DFT results

Compound; Space group; System; Functional; Remark; Result; experiment
MgSO₄; No. 82; -; r2SCAN; -; "a-axis lattice constant 5.185 Å; cell parameter along the c axis 7.582 Å"; -
B₇N₅P₂; No. 160; Si at the B position (site 5 of 7), x_Si = 3.57%; PBEsol; -; "a-axis lattice constant 2.692 Å; cell parameter along the c axis 49.34 Å; mean distance between the dopant and the closest atom 1.778 Å; relative change in volume per atom 0.535 %"; -
In₂GaAlTe₄ (indium gallium aluminum telluride); No. 121; -; PBEsol; -; "a-axis lattice constant 8.292 Å; cell parameter along the c axis 6.676 Å"; -
SrZn₁₁ intermetallic; No. 141; Cd at the Zn position (site 1 of 3), site fraction 1/22; r2SCAN; -; "a-axis lattice constant 10.66 Å; cell parameter along the c axis 6.839 Å; doped-site bond distance d_avg, averaged over the 12 nearest neighbours 2.893 Å; relative change in volume per atom 1.738 %"; -
Zn₂Mo₃O₈ (zinc molybdenum oxide); No. 186; Pb at the Mo position, site fraction 1/6; r2SCAN; doubtful: this method may have relaxed the cell to another structure than the given one; "a-axis lattice constant 6.101 Å; cell parameter along the c axis 9.814 Å; doped-site bond distance d_avg, averaged over the 6 nearest neighbours 2.252 Å"; -
Ag₃MnP₂O₈; No. 2; -; HSE06; -; "a-axis lattice constant 4.795 Å; b lattice parameter 5.241 Å; cell parameter along the c axis 7.647 Å"; -
V3C; Cmcm; Cr substituting for V (15-fold site), 1 in 18; r2SCAN; -; "a-axis lattice constant 2.973 Å; b lattice parameter 8.454 Å; cell parameter along the c axis 6.782 Å; doped-site bond distance d_avg, averaged over the 15 nearest neighbours 2.663 Å; relative change in volume per atom -0.628 %"; -
AlB2-type TiB₂; No. 191; -; r2SCAN; -; "a-axis lattice constant 3.025 Å; cell parameter along the c axis 3.223 Å"; a = 3.026, c = 3.213 Å (AlB2 type (C32), X-ray diffraction)
CoPt₅ intermetallic; -; (110) slab, t_film ≈ 8 Å, surface ∥ parent {100}_cubic; PBEsol; -; "a-axis lattice constant 3.849 Å; b lattice parameter 11.62 Å; mean nearest-neighbour (NN) spacing 2.615 Å; vertical distance between the top and bottom atoms 5.772 Å"; -
fergusonite YNbO₄; No. 15; vanadium at the Y position, site fraction 1/8; HSE06; -; "a-axis lattice constant 6.975 Å; b lattice parameter 10.92 Å; cell parameter along the c axis 5.028 Å; doped-site bond distance d_avg, averaged over the 8 nearest neighbours 2.281 Å; relative change in volume per atom -1.876 %"; -
ZrSn₄S₆Se₄; No. 156; P at the S position (site 4 of 6), site fraction 1/18; r2SCAN+D3(BJ); -; "a-axis lattice constant 3.738 Å; cell parameter along the c axis 29.89 Å; doped-site bond distance d_avg, averaged over the 3 nearest neighbours 2.585 Å; relative change in volume per atom -0.236 %"; -
In₄Al₄As₅Sb₃; No. 8; S at the As position (site 3 of 5), site fraction 1/10; r2SCAN; -; "a-axis lattice constant 28.13 Å; b lattice parameter 4.287 Å; cell parameter along the c axis 7.442 Å; doped-site bond distance d_avg, averaged over the 4 nearest neighbours 2.656 Å; relative change in volume per atom 0.251 %"; -
Al₈C₃N₄; No. 166; -; r2SCAN; -; "a-axis lattice constant 3.213 Å; cell parameter along the c axis 55.35 Å"; a = 3.211 Å
Cu₂ZrSTe₂; No. 12; -; HSE06; -; "a-axis lattice constant 19.65 Å; b lattice parameter 4.021 Å; cell parameter along the c axis 7.283 Å; density 5.888 g/cm³; mean nearest-neighbour (NN) spacing 2.494 Å; angle β between the conventional lattice vectors a and c 97.71 °"; -
ZrAuIn intermetallic; No. 216; -; r2SCAN; -; "a-axis lattice constant 6.468 Å; density 9.895 g/cm³; mean nearest-neighbour (NN) spacing 2.801 Å; minimum distance between any two atoms 2.801 Å"; -
Sr₂Pd₅Au₅ intermetallic; No. 47; In at the Au position (12-fold site), site fraction 1/10; r2SCAN; -; "a-axis lattice constant 4.441 Å; b lattice parameter 5.593 Å; cell parameter along the c axis 9.730 Å; doped-site bond distance d_avg, averaged over the 12 nearest neighbours 3.019 Å; relative change in volume per atom 1.028 %"; -
ErNi₃Si₂ (erbium nickel silicide); No. 191; -; PBEsol; -; "a-axis lattice constant 5.070 Å; cell parameter along the c axis 3.618 Å; density 8.236 g/cm³; mean nearest-neighbour (NN) spacing 2.427 Å; average distance d_avg from Er to the 18 nearest atoms 3.052 Å"; -
layered perovskite Sr₂RuO₄; No. 139; Re at the Ru position, site fraction 1/5; r2SCAN; -; "a-axis lattice constant 3.882 Å; cell parameter along the c axis 12.75 Å; doped-site bond distance d_avg, averaged over the 6 nearest neighbours 1.933 Å; relative change in volume per atom 1.272 %"; -
Hf2PdAg3; P4mm; -; PBEsol; -; "a-axis lattice constant 3.474 Å; cell parameter along the c axis 8.730 Å"; -
Nb₄ReMo intermetallic; No. 10; -; PBEsol; -; "a-axis lattice constant 4.522 Å; b lattice parameter 4.519 Å; cell parameter along the c axis 5.348 Å; density 10.96 g/cm³; mean nearest-neighbour (NN) spacing 2.749 Å; average distance d_avg from Re to the 8 nearest atoms 2.750 Å"; -
Zr₂AuAl₂ intermetallic; No. 12; -; r2SCAN; -; "a-axis lattice constant 10.30 Å; b lattice parameter 4.203 Å; cell parameter along the c axis 9.910 Å; angle β between the conventional lattice vectors a and c 116.7 °"; -
MgPb₃S₃Se; No. 160; -; r2SCAN; -; "a-axis lattice constant 4.106 Å; cell parameter along the c axis 41.12 Å"; -
GaAl₂PSb₂; No. 156; Ge at the P position (next to 3 Al and 1 Ga), site fraction 1/6; r2SCAN; -; "a-axis lattice constant 4.190 Å; cell parameter along the c axis 20.71 Å; doped-site bond distance d_avg, averaged over the 4 nearest neighbours 2.497 Å; relative change in volume per atom 0.560 %"; -
Ca2Ga2O5; Ima2; Cd substituting for Ga (4-fold site), 25% Cd; r2SCAN; -; "a-axis lattice constant 15.09 Å; b lattice parameter 5.609 Å; cell parameter along the c axis 5.330 Å; doped-site bond distance d_avg, averaged over the 4 nearest neighbours 2.151 Å; relative change in volume per atom 3.759 %"; -
Ag2Cu; P3m1; Au substituting for Ag (site 6 of 6), 1 in 24; r2SCAN; -; "a-axis lattice constant 2.828 Å; cell parameter along the c axis 20.14 Å; doped-site bond distance d_avg, averaged over the 12 nearest neighbours 2.819 Å; relative change in volume per atom 0.076 %"; -
B1 TiC; -; As at the Ti position, site fraction 1/16; r2SCAN; -; "a-axis lattice constant 4.334 Å; doped-site bond distance d_avg, averaged over the 6 nearest neighbours 2.155 Å; relative change in volume per atom 0.465 %"; -
A15 W; -; La substitutional (12-fold site), x_La = 3.12%; r2SCAN; -; "a-axis lattice constant 5.088 Å; doped-site bond distance d_avg, averaged over the 12 nearest neighbours 2.959 Å; relative change in volume per atom 2.088 %"; -
KSnFBr₂; No. 11; -; HSE06+D3; -; "a-axis lattice constant 7.937 Å; b lattice parameter 4.276 Å; cell parameter along the c axis 8.788 Å; density 3.958 g/cm³; mean nearest-neighbour (NN) spacing 2.560 Å; angle β between the conventional lattice vectors a and c 108.8 °"; -
Rb₂KOCl; No. 63; -; r2SCAN; -; "a-axis lattice constant 4.154 Å; b lattice parameter 14.21 Å; cell parameter along the c axis 9.836 Å"; -
Sr₂YSbO₆; No. 148; -; r2SCAN; -; "a-axis lattice constant 5.874 Å; cell parameter along the c axis 14.16 Å"; -
HfTe₃ (hafnium telluride); No. 11; -; r2SCAN+D3(BJ); -; "a-axis lattice constant 5.880 Å; b lattice parameter 3.912 Å; cell parameter along the c axis 10.18 Å"; a = 5.88, b = 3.9, c = 10.063 Å (monoclinic ZrSe3-type, 295 K, powder XRD, on the paper's own axes)
Co₂NiCu₅ intermetallic; No. 25; -; PBEsol; -; "a-axis lattice constant 2.471 Å; b lattice parameter 4.066 Å; cell parameter along the c axis 8.722 Å"; -